Simulation summary

K4HgCdTe2 in R-3m, (0001) surface | r²SCAN+rVV10 | surface energy per unit area 0.27 J/m²
RhIr4Cd2SiB2 in P4/mbm | r²SCAN | calculated density 14.53 g/cm^3 | cohesive energy 5.64 eV atom⁻¹ | DOS at the Fermi level 0.139 per eV per atom
perovskite CaRhO3 | r²SCAN | bulk modulus B 133 GPa
CaY2ZnAl2Hf2O12 in I-42d | r²SCAN+U ΔSCF, scaled to measurement | est. first 4f-to-5d transition energy of Ce(III) in absorption 3.12 eV
Zr12As13 in P-3m1 | r²SCAN | calculated density 6.62 g/cm^3 | signed distance to the hull of all other phases (positive above) 22 meV per atom | cohesive energy 5.49 eV atom⁻¹ | DOS at the Fermi level 0.32 per eV per atom
K7Ga9S16 in P1 | HSE06 | calculated minimum direct band gap 3.57 eV | calculated fundamental gap including spin–orbit effects 3.43 eV
Cs2NaBiCl6 in Fm-3m | HSE06 | calculated minimum direct band gap 4.87 eV | calculated fundamental gap including spin–orbit effects 3.72 eV; vs experiment: optical gap 3.1 eV (powder, diffuse reflectance)
(221)-oriented B2 NiGa surface, ISPIN = 1 | r²SCAN | surface energy per unit area 1.42 J/m²
CuAlSnS4 in I-4, H interstitial | the study of a defect (r²SCAN, against HSE06's band edges, with one trapped carrier's self-interaction removed) | E_f(defect) at EF = (EV + EC)/2 for the most favorable chemical potentials 1.30 eV
Y6AlGe2S14 in P3 | r²SCAN | net spin moment 0.00 μB/atom
Ho16Ga31Sb in Cm | HSE06 | cell volume per atom 20.8 Å³/atom
Rh2PtGe3 in Pnma | r²SCAN | calculated density 11.03 g/cm^3 | signed distance to the hull of all other phases (positive above) -3 meV per atom | cohesive energy 5.27 eV atom⁻¹ | DOS at the Fermi level 0.18 per eV per atom
Cu2Se in P4_32_12 | r²SCAN | shear elastic modulus 30 GPa | Young modulus 80 GPa
CeCoGe2 in Cmcm | r²SCAN | net spin moment 0.00 μB/atom
(110)-oriented YPd2 surface in Fd-3m | r²SCAN | surface energy per unit area 1.35 J/m²
RbTaTeO6 in P2/c | HSE06 | calculated minimum direct band gap 4.26 eV | calculated density 6.01 g/cm^3 | signed distance to the hull of all other phases (positive above) -93 meV per atom
Sc6MoO12 in R-3, (0001) surface | r²SCAN | surface energy per unit area 0.83 J/m²
La8CuNi3O16 in C2/m | r²SCAN+U | calculated density 6.96 g/cm^3 | signed distance to the hull of all other phases (positive above) 18 meV per atom
Ti6SiS14 in R-3 | HSE06+D3 | E_f -1.29 eV atom⁻¹
Pt7IrO15F in R3 | B3LYP | E_f -0.52 eV atom⁻¹
PtAg2 in P-3m1 | r²SCAN | net spin moment 0.00 μB/atom
RaAcS2 in I4_1/amd | r²SCAN | E_f -2.22 eV atom⁻¹
SrZn15SeS15 in Pmn2_1 | r²SCANh | cell volume per atom 20.5 Å³/atom
Zn3Re4Si5O6N10 in Pm | PBEsol | bulk modulus B 266 GPa